We ran HSEsol on Al₄BaSe₇ [Pc, #7] and found that its cell volume per atom is 26 A^3/atom. Experimentally, it has a volume of 25.32 Å³/atom (93 K, diffraction).
When InKSb₄ [Fdd2, #43] (temperature: 300, bands: hse06, carriers: electrons, doping: 19) is calculated with perturbation theory (r2SCAN), the electronic relative permittivity εel provided to AMSET is 16.8.
When Al₄ZnP₄S [R3m, #160] (temperature: 300, grain: 20) is calculated with Boltzmann equation in PET-MAD, on a structure that the potential relaxed and DFT didn't, the κl,avg (grain size 20 nm, 300 K, MLIP-BTE) is 6.38 W/m·K.
When Y₄ON₃ [Pm-3m, #221] is calculated with DFT (r2SCAN), the transparency bandwidth above the lowest plasmon energy is 0.69 eV, the spectral bandwidth of optical hyperbolicity is 0.00 eV, the C* value in CIELAB colour space is 27, the L* is 31, the CIELAB a* is -2 and the b* is -27.
When TlCuO [I-4m2] (temperature: 300) is calculated with Boltzmann equation in PET-MAD, on a structure that the potential relaxed and DFT didn't, the mean relative phonon linewidth at 300 K (BTE, machine-learning potential) is 11.86 %.
When 2H-CrCuO₂ (temperature: 300, grain: 100) is calculated with Boltzmann equation in r2SCAN+U, the r2SCAN+U BTE mode-averaged phonon linewidth normalized by frequency at 300 K is 0.80 % and the coherence fraction κC/κL at 300 K (r2SCAN+U, BTE) is 0.31 %.
When ZnAs2 [P21/c] is calculated with DFT (r2SCAN), the r2SCAN-BTE phonon thermal conductivity at 300 K, maximised over all directions is 12.30 W/m·K.
When Ba₂C₁₂HF [P3m1, #156] is calculated with DFT (r2SCAN), the computed band-gap energy is 0.0 eV.
We ran DFT (r2SCAN) on V₄CsS₈ [C2, #5] and found that its electron density-of-states effective mass is 3.77 m₀, its m*_DOS,h is 5.57 m₀, its minimum energy separation to the next conduction band for states near the CBM is 0.06 eV, its smallest principal value of the conduction-band effective mass tensor is 1.00 m₀, its energy separation between the CBM and the opposite-spin conduction band edge is 0.00 eV and its splitting between the lowest and next conduction bands at the conduction band minimum is 0.15 eV.
When SnPd₃Mg₆ [C2/c, #15] is calculated with DFT (r2SCAN), the shear modulus μ is 32 GPa and the elastic modulus (E) is 84 GPa.
We ran DFT (r2SCAN) on AlBe₂F₇ [R-3, #148] and found that its cell volume per atom is 13 A^3/atom.
When Mo₇TaHf₄ [R-3m, #166] is calculated with DFT (r2SCAN), the net magnetic moment μ is 0.0 μ_B/atom.
We ran DFT (r2SCAN) on the (0001) facet of W₂ZrN₄ [P-31m, #162] and found that its surface energy σ is 2.1 J/m².
When Cr₁₉NdO₄₈ [R3, #146] (temperature: 150) is calculated with Boltzmann equation in r2SCAN+U (remark: without scattering by spins), the κl,avg (150 K, phonon BTE, r2SCAN+U) is 1.23 W/m·K, the lowest directional κL at 150 K (r2SCAN+U, phonon BTE) is 1.03 W/m·K and the r2SCAN+U Boltzmann-transport phonon thermal conductivity anisotropy factor (highest/lowest direction) at T = 150 K is 1.30.
We ran DFT (r2SCAN) on Ni₃CoFeGd [Amm2, #38] and found that its ΔHf is -0.2 eV per atom.
When CuNi₅GeSi [P4/mmm, #123] (element: Ge) is calculated with a learned potential, harmonic, on a structure that the potential relaxed and DFT didn't, the lowest zone-center optical phonon frequency (MLIP, imaginary shown as negative) is 143 1/cm, the ω_max(Γ) (MLIP, no LO-TO splitting) is 315 1/cm, the lowest cell-doubling zone-boundary phonon frequency (MLIP, imaginary modes shown as negative) is 75 1/cm, the frequency of the most unstable phonon mode with a machine-learned interatomic potential (negative, or 0 if all modes are stable) is 0 1/cm, the phonon ω_max (MLIP) is 328 1/cm and the ⟨ωph⟩ (ML potential) is 205 1/cm.